Computed values

Q: What does PBE+D3(BJ) give for monoclinic InGa₅Te₆ (indium gallium telluride) (Cm)?
A: The unit-cell parameter a is 17.42 Å, the unit-cell parameter b is 4.135 Å, the unit cell dimension c is 10.46 Å, the ρ_calc is 5.569 g/cm3, the ⟨dNN⟩ is 2.592 Å and the lattice angle β of the conventional cell is 103.5 deg.

Task: estimate the DFT (LDA) result for silicon-site cobalt (site 1 of 8) in monoclinic Ge₂Si₄C (Cm) (1 in 16).
Answer: unit-cell parameter a 12.14 Å, unit-cell parameter b 3.532 Å, unit cell dimension c 10.90 Å, mean dopant–nearest-neighbour distance 1.845 Å and volume change per atom -2.645 %

Q: What does PBE+D3(BJ) give for monoclinic ordered MoSe₀.₅Te₁.₅ (Pm)?
A: The unit-cell parameter a is 6.245 Å, the unit-cell parameter b is 3.412 Å, the unit cell dimension c is 13.09 Å, the ρ_calc is 7.803 g/cm3, the ⟨dNN⟩ is 2.655 Å and the lattice angle β of the conventional cell is 93.70 deg.

Task: estimate the DFT-r2SCAN result for orthorhombic ordered Ge₀.₂₅Si₀.₇₅ (Pmc2₁).
Answer: unit-cell parameter a 3.867 Å, unit-cell parameter b 6.693 Å, unit cell dimension c 6.392 Å, ρ_calc 3.149 g/cm3, ⟨dNN⟩ 2.361 Å and closest contact distance among atoms other than hydrogen 2.349 Å

Q: What does PBE+D3(BJ) give for molybdenum-site scandium (site 2 of 3) in orthorhombic ordered W₀.₂₅Mo₀.₇₅S₂ (Pmm2) (1 in 6)?
A: The unit-cell parameter a is 3.200 Å, the unit-cell parameter b is 11.95 Å, the unit cell dimension c is 5.543 Å, the ⟨dNN⟩ (dopant site, 6-fold coordination) is 2.479 Å and the volume change per atom is 2.087 %.

Task: estimate the DFT-r2SCAN result for fluorine-site sulfur in tetragonal InH₂F (P4/mmm) (1 in 8).
Answer: unit-cell parameter a 3.745 Å, unit cell dimension c 4.260 Å, ⟨dNN⟩ (dopant site, 2-fold coordination) 2.427 Å and volume change per atom -1.060 %

Q: What does DFT-PBE give for nitrogen-site carbon (site 3 of 3) in orthorhombic ordered Hf₀.₆Ti₀.₄N (Immm) (10% C)?
A: The unit-cell parameter a is 3.154 Å, the unit-cell parameter b is 4.459 Å, the unit cell dimension c is 15.73 Å, the ⟨dNN⟩ (dopant site, 6-fold coordination) is 2.174 Å and the volume change per atom is 0.734 %.

Q: What does DFT-PBE give for orthorhombic LiCu₃ intermetallic (Fmmm) (under -0.5% of biaxial strain in the (110) plane)?
A: The unit-cell parameter a is 5.127 Å, the unit-cell parameter b is 5.135 Å and the unit cell dimension c is 7.309 Å.

Task: estimate the DFT-PBE result for NbBi (I41md).
Answer: unit-cell parameter a 3.843 Å, unit cell dimension c 12.56 Å, ρ_calc 10.81 g/cm3, ⟨dNN⟩ 2.886 Å and average distance d_avg from Nb to the 6 nearest atoms 2.890 Å

Task: estimate the DFT-PBE result for hexagonal ZnSe (zinc selenide) (P6₄22).
Answer: unit-cell parameter a 4.011 Å and unit cell dimension c 9.130 Å

Q: What does DFT-r2SCAN give for sulfur-site antimony (next to 4 Cd) in trigonal Cd₂ZnS₃ (cadmium zinc sulfide) (P3m1) (1 in 12)?
A: The unit-cell parameter a is 4.035 Å, the unit cell dimension c is 10.21 Å, the ⟨dNN⟩ (dopant site, 4-fold coordination) is 2.729 Å and the volume change per atom is 2.488 %.

Task: estimate the DFT-PBEsol result for cubic Li₃Ag intermetallic (Fm3̄m).
Answer: unit-cell parameter a 6.398 Å, ρ_calc 3.264 g/cm3, ⟨dNN⟩ 2.770 Å and closest atom–atom distance 2.770 Å
As measured, it has a = 6.515 Å (X-ray powder diffraction).

Q: What does DFT-PBEsol give for trigonal ordered In₀.₅Ga₀.₅N (P3m1)?
A: The unit-cell parameter a is 3.351 Å and the unit cell dimension c is 5.493 Å.

Q: What does DFT-PBE give for germanium-site gallium (site 6 of 9) in monoclinic ordered Ge₀.₇₅Si₀.₂₅ (Cm) (3.7% Ga)?
A: The unit-cell parameter a is 13.30 Å, the unit-cell parameter b is 4.008 Å, the unit cell dimension c is 11.40 Å, the ⟨dNN⟩ (dopant site, 4-fold coordination) is 2.449 Å and the volume change per atom is 0.018 %.

Q: What does DFT-PBE give for rhombohedral ordered Ge₀.₅Sn₀.₅S₀.₅Te₀.₅ (R3m)?
A: The unit-cell parameter a is 4.173 Å, the unit cell dimension c is 21.50 Å, the ρ_calc is 5.395 g/cm3, the ⟨dNN⟩ is 2.804 Å and the closest atom–atom distance is 2.757 Å.

Q: What does DFT-PBE give for rhombohedral ordered Cd₀.₅Hg₀.₅S (R3m)?
A: The unit-cell parameter a is 4.217 Å, the unit cell dimension c is 20.62 Å, the ρ_calc is 5.916 g/cm3, the ⟨dNN⟩ is 2.574 Å and the closest atom–atom distance is 2.567 Å.

Q: What does DFT-r2SCAN give for oxygen-site chlorine in rhombohedral Be₂KBO₃F₂ (R32) (1 in 12)?
A: The unit-cell parameter a is 4.421 Å, the unit cell dimension c is 20.13 Å, the mean dopant–nearest-neighbour distance is 2.087 Å and the volume change per atom is 7.795 %.

Q: What does DFT-PBEsol give for orthorhombic BaPbO₃ (barium metaplumbate) (Imma)?
A: The unit-cell parameter a is 6.037 Å, the unit-cell parameter b is 8.541 Å and the unit cell dimension c is 6.130 Å.
In the lab, it shows a = 6.007, b = 8.476, c = 6.063 Å (diffraction, on the paper's own axes).

Task: estimate the DFT-PBEsol result for N substituting for O (site 3 of 3) in Nb2O5 (Pbam) (1 in 20).
Answer: unit-cell parameter a 5.796 Å, unit-cell parameter b 12.19 Å, unit cell dimension c 3.605 Å, ⟨dNN⟩ (dopant site, 2-fold coordination) 1.955 Å and volume change per atom 5.758 %

Q: What does DFT-PBEsol give for monoclinic ordered Sc₀.₇₅Al₀.₂₅N (C2/m)?
A: The unit-cell parameter a is 10.24 Å, the unit-cell parameter b is 3.093 Å and the unit cell dimension c is 5.374 Å.

Q: What does DFT (LDA) give for monoclinic TaMnGe₄ (tantalum manganese germanide) (C2/m)?
A: The unit-cell parameter a is 8.765 Å, the unit-cell parameter b is 3.273 Å, the unit cell dimension c is 6.439 Å, the ρ_calc is 10.16 g/cm3, the ⟨dNN⟩ is 2.601 Å and the lattice angle β of the conventional cell is 111.4 deg.

Q: What does DFT-PBE give for gallium-site silicon (site 2 of 2) in trigonal Ga₂AlN₃ (gallium aluminum nitride) (P3m1) (1 in 8)?
A: The unit-cell parameter a is 3.179 Å, the unit cell dimension c is 7.763 Å, the ⟨dNN⟩ (dopant site, 4-fold coordination) is 1.797 Å and the volume change per atom is -0.567 %.

Q: What does DFT-PBEsol give for a sheet of MgNSe3?
A: The unit-cell parameter a is 5.965 Å and the vertical height h between the lowest and highest atoms is 3.300 Å.

Task: estimate the DFT-PBEsol result for scandium-site lead (site 1 of 2) in tetragonal ordered In₀.₁₂₅Ga₀.₆₂₅Sc₀.₂₅N (P4̄2m) (1 in 4).
Answer: unit-cell parameter a 4.661 Å, unit cell dimension c 9.422 Å, ⟨dNN⟩ (dopant site, 4-fold coordination) 2.220 Å and volume change per atom 2.106 %